* ordered GaTe0.75S0.25 (Cm): LDA enthalpy of formation -0.38 eV atom⁻¹
* WGeSi (C2/m), (100) surface, 12.4 Å film: PBE work function φ 4.61 eV
* L11 CuPt (R-3m), neutral Pt-on-Cu antisite defect, Pt-rich case, periodic cell with 32 atoms: PBE energy of formation 0.04 eV
* ordered Ge0.25Si0.75 (100) surface (Pmn2_1), 5.9 Å thick hydrogen-passivated film: r2SCAN calculated band gap 2.45 eV
* Nb4Zr3HfN8 (P-6m2): PBEsol V/N 11.0 Å³ per atom
* ordered Al0.75In0.25Se (P1): LDA (remark: doubtful: it includes the strain energy of another functional's geometry) mixing enthalpy with respect to C2/m InSe and C2/m AlSe 0.187 meV per atom
* 2H-WSSe, two-dimensional (2D) nanosheet, 1-layer: HSE06@PBE calculated band gap 2.23 eV [experimental value: WSSe (P3m1): optical gap = 1.9 eV (film, 1 layer, 0 K, photoluminescence)]
* BN (boron nitride), B-site Ge in a sheet, 1 in every 16 substituted: PBE (remark: doubtful) conduction band minimum below the vacuum level 4.20 eV
* WC-type NbN (P-6m2), neutral O interstitial, 36-atom cell: AM05 DOS near EF (about ±0.4 eV) 0.108 states/eV per atom
* Ni2Pd (10-10) surface (P-3m1), film 9.1 angstroms in thickness: PBE magnetic moment per atom 0.56 Bohr magnetons per atom
* Y4SbAsS3 (P-6m2): PBEsol (remark: doubtful: differences from other cells or methods may come from unequal k-meshes, smearings or other settings) Hill shear modulus 33.10 GPa, modulus of elasticity (Hill average) 85.24 GPa, second-order elastic constant C11 112.0 GPa, second-order elastic constant C12 57.22 GPa, second-order elastic constant C13 39.28 GPa, second-order elastic constant C33 108.4 GPa
* sanmartinite (zinc tungstate), O-site P (2-fold site), 1 in every 16 substituted: r2SCAN ΔE_sub 6.15 eV